{"compound": "Rb2KNb3O9", "space_group": "No. 156", "system": "at a pressure of 6 GPa", "method": "revPBE0", "calculated E_gap [eV]": 4.49}
{"compound": "Mg2CdS2Te", "space_group": "Cmc21", "system": "+3% biaxial strain in the (001) plane", "method": "r2SCANh", "calculated E_gap [eV]": 3.00}
{"compound": "Ar", "space_group": "Fm-3m", "system": "at 4 GPa", "expt.": "Ar (solid) at ambient pressure: band gap 14.2 eV (between occupied and unoccupied single-particle bands)", "method": "rVV10", "calculated E_gap [eV]": 8.89}
{"compound": "XeC2O4F2", "space_group": "No. 12", "system": "-1.5% (100) biaxial strain", "method": "HSE06+D3(BJ)", "calculated E_gap [eV]": 5.50}
{"compound": "hafnium oxide (HfO2)", "space_group": "No. 137", "system": "-0.8% uniaxial strain parallel to [110]", "expt.": "unstrained HfO2 (P21/c): band gap 5.9 eV", "method": "HSE06", "calculated E_gap [eV]": 6.36}
{"compound": "Li2ZnGeSe4", "space_group": "No. 121", "system": "in the Li2ZnGeS4 lattice", "expt.": "unstrained Li2ZnGeSe4 (monoclinic, Pc): band gap 2.5 eV (approximate value)", "method": "mBJ", "calculated E_gap [eV]": 2.44}
{"compound": "Ga4In3N7", "space_group": "No. 160", "method": "HSEsol", "calculated E_gap [eV]": 1.57}
{"compound": "ordered ZrAs0.25P0.75", "space_group": "No. 221", "method": "HSE12s", "calculated E_gap [eV]": 0.00}
{"compound": "Ga2TeS", "space_group": "R3m", "system": "-2% uniaxial strain along [1-100]", "method": "evGW0@r2SCAN", "calculated E_gap [eV]": 1.71}
{"compound": "Sc3CoMn2", "space_group": "No. 123", "method": "r2SCAN", "calculated E_gap [eV]": 0.00}
{"compound": "CrPt6Pb", "space_group": "No. 123", "method": "LDA", "calculated E_gap [eV]": 0.00}
{"compound": "ScAuSn", "space_group": "No. 189", "method": "HSE06", "calculated E_gap [eV]": 0.00}
{"compound": "orthorhombic Ag3Sn", "expt.": "band gap 0 eV (a metal, no gap)", "method": "AM05", "calculated E_gap [eV]": 0.00}
{"compound": "Sn2Si2CGe3", "space_group": "Cmm2", "system": "+3% shear strain between [001] and [010]", "method": "PBEsol", "calculated E_gap [eV]": 0.00}
{"compound": "CoPtNiSi3", "space_group": "No. 25", "method": "MVS", "calculated E_gap [eV]": 0.00}
{"compound": "Ca3ScNSb2", "space_group": "No. 71", "method": "M06-SX", "calculated E_gap [eV]": 0.55}